DFT results

With evGW0, we obtain for rock-salt RbI (Fm-3m) (on the r2SCAN+rVV10 structure) a theoretical Eg^dir of 6.80 eV. In the lab, it shows a band gap of 6.1 eV (rocksalt). Calculations on B1 N1 (F-43m) with PBE0 yield a theoretical Eg^dir of 11.41 eV. Experimentally, B1 N1 (hexagonal (h-B1 N1), P63/mmc) has a smallest direct gap of 6.45 eV (film, doped, 300 K, photocurrent excitation spectroscopy). Calculations on Bi3(TeO6)(BO3) (P63) with revTPSS yield a theoretical Eg^dir of 2.99 eV. With LDA, we obtain for Al1 F6 Li1 Sr1 (P-31c) a theoretical Eg^dir of 7.56 eV. Experimentally, it has an optical gap of 10.4 eV (optical absorption edge).